{"formula": "ordered Ti2Se0.5S0.5", "sg": "P4mm, tetragonal", "xc": "r2SCAN+rVV10", "shear modulus [GPa]": 51, "Young's modulus [GPa]": 123}
{"formula": "CsLiSn2", "sg": "P-1", "xc": "r2SCAN+rVV10", "magnetic moment [μB per atom]": 0.00}
{"formula": "Hf9Si8N16", "sg": "P-31m, trigonal", "xc": "r2SCAN", "magnetic moment [μB per atom]": 0.00}
{"formula": "ThC", "sg": "P6_3/mmc, hexagonal", "xc": "r2SCAN", "density [g/cm³]": 10.58, "energy above competing phases [meV/atom]": 115, "cohesive energy [eV/atom]": 7.08, "states at Fermi level [per eV per atom]": 0.42, "observed": "ThC (Fm-3m): cohesive energy 1435 kJ/mol (heats of formation); ThC (cubic, Fm-3m): density 10.6 g/cm³ (298 K)"}
{"formula": "Mg7Hg6ReTe14", "sg": "R3, rhombohedral", "xc": "r2SCAN+rVV10", "largest atomic moment [μB]": 2.86, "magnetisation [T]": 0.00, "lead of parallel spins over the best other order [meV per magnetic atom]": -17}
{"formula": "Tl3LuAlCl15", "sg": "C222_1, orthorhombic", "xc": "r2SCAN", "shear modulus [GPa]": 2, "Young's modulus [GPa]": 6}
{"formula": "LaOsSiH2(0001) surface", "sg": "P6_3/mmc, hexagonal", "xc": "PBEsol", "surface energy [J/m²]": 1.31}
{"formula": "CsYO2", "sg": "P6_3/mmc, hexagonal", "xc": "r2SCAN+rVV10", "magnetic moment [μB per atom]": 0.00}
{"formula": "FeTaO4", "sg": "P2/c", "xc": "HSE06", "energy above competing phases [meV/atom]": 14}
{"formula": "Cs2Sn2O3", "sg": "R-3m, rhombohedral", "xc": "HSE06", "volume [Å³ per atom]": 26.6, "observed": "Cs2Sn2O3 (Pnma): volume 26.63 Å³/atom (diffraction)"}
{"formula": "A15 Nb3Al", "sg": "Pm-3n, cubic", "case": "O in an interstitial position", "xc": "r2SCAN", "binding energy of one added O atom [eV]": 3.23, "volume that one added O atom takes up [Å³]": 8.6, "change of the cell's net moment with one O atom added [μB]": 0.00}
{"formula": "Sc3Hf2N", "sg": "P6_3/mmc, hexagonal", "xc": "r2SCAN", "remark": "the magnetic order is undecided", "largest atomic moment [μB]": 0.37, "magnetisation [T]": 0.17, "size of the spin polarisation at Fermi level [%]": 18, "lead of parallel spins over the best other order [meV per magnetic atom]": 0.0}
{"formula": "Dy2O2I", "sg": "P-3m1", "xc": "r2SCAN+rVV10", "bulk modulus [GPa]": 80}
{"formula": "Sc2Ni2In", "sg": "Cmmm, orthorhombic", "xc": "PBEsol", "bulk modulus [GPa]": 100}
{"formula": "Pb2TiO4", "sg": "P42/mbc", "xc": "HSE06", "calculated least direct gap [eV]": 2.80, "calculated band gap with spin-orbit coupling [eV]": 2.58}
{"formula": "LiAg3Se2", "sg": "Pn-3m, cubic", "xc": "r2SCAN+rVV10", "bulk modulus [GPa]": 61}
{"formula": "Cu24Al7Sb", "sg": "Imm2, orthorhombic", "xc": "r2SCAN", "magnetic moment [μB per atom]": 0.00}
{"formula": "chalcopyrite CdSiP2", "case": "neutral Cd vacancy defect", "xc": "r2SCAN", "remark": "unsure", "change of the net moment by a vacancy [μB]": 0.00}
{"formula": "BaHfN2", "sg": "P2_1/c, monoclinic", "xc": "r2SCAN+rVV10", "magnetic moment [μB per atom]": 0.00}
{"formula": "LaScZr2S6", "sg": "C2/m", "xc": "r2SCAN", "volume [Å³ per atom]": 21.9}
{"formula": "K5NaLiAl3Ge2O12", "sg": "P1, triclinic", "xc": "r2SCAN", "shear modulus [GPa]": 32, "Young's modulus [GPa]": 83}
{"formula": "NaHf2N3", "sg": "P-3m1, trigonal", "case": "He in an interstitial position", "xc": "r2SCAN", "binding energy of one added He atom [eV]": -1.26, "volume that one added He atom takes up [Å³]": 5.8, "change of the cell's net moment with one He atom added [μB]": 0.00}
{"formula": "Nb3N2", "sg": "I4/mmm, tetragonal", "xc": "r2SCAN", "bulk modulus [GPa]": 286}
{"formula": "PbNbF7", "sg": "Pa-3, cubic", "xc": "a learned potential, on slabs that it relaxed and DFT didn't", "mean surface energy of the equilibrium shape, from slabs that a learned potential relaxed and DFT didn't [J/m²]": 0.34, "share of the equilibrium shape on its main form of face, from slabs that a learned potential relaxed and DFT didn't [%]": 96, "flatness of the equilibrium shape, from slabs that a learned potential relaxed and DFT didn't": 1, "elongation of the equilibrium shape, from slabs that a learned potential relaxed and DFT didn't": 1, "sphericity of the equilibrium shape, from slabs that a learned potential relaxed and DFT didn't": 0.92}